[SevenNet-l3i5 (machine-learned potential)] IrNi2Si6 (I4/mmm) (remark: without LO-TO splitting): top zone-centre optical mode = 358 cm-1
[PET-OMAD-S (machine-learned potential)] VMoN2 (P-6m2), on the lattice of TiMoN2 (remark: without LO-TO splitting): top zone-centre optical mode = 554 cm-1
[PBEsol] KAgTe (P4/nmm) (remark: without LO-TO splitting): top zone-centre optical mode = 134 cm-1
[LDA] fct CoPt (remark: without LO-TO splitting): top zone-centre optical mode = 235 cm-1
[Tersoff (force field)] SiGe (P3m1) (remark: without LO-TO splitting): top zone-centre optical mode = 507 cm-1 [lab value: Si0.5Ge0.5 (diamond-type random alloy, Fd-3m): highest zone-centre phonon 490 cm⁻¹ (film, 300 K, Raman scattering)]
[PBE] NiAs-type MoN (P63/mmc) (remark: without LO-TO splitting): top zone-centre optical mode = 553 cm-1
[PBE+D3] zinc-blende HgSe (F-43m) (remark: without LO-TO splitting): top zone-centre optical mode = 128 cm-1 [lab value: highest zone-centre phonon 133 cm⁻¹ (90 K, Raman scattering)]
[PET-OMat-S (machine-learned potential)] V7Fe6 (R-3m) (remark: without LO-TO splitting): top zone-centre optical mode = 381 cm-1
[PBE] TiMo (Cmmm) (remark: without LO-TO splitting): top zone-centre optical mode = 226 cm-1
[CHGNet 0.3.0 (machine-learned potential)] Na2Be2O3 (P21/c), under +1.12% shear between [001] and [010] (remark: without LO-TO splitting): top zone-centre optical mode = 836 cm-1
[PET-OMat-S (machine-learned potential)] CoCu (P-6m2) (remark: without LO-TO splitting): top zone-centre optical mode = 262 cm-1
[MACE-MPA-0 (machine-learned potential)] B3Al3P5As (Pmm2) (remark: without LO-TO splitting): top zone-centre optical mode = 458 cm-1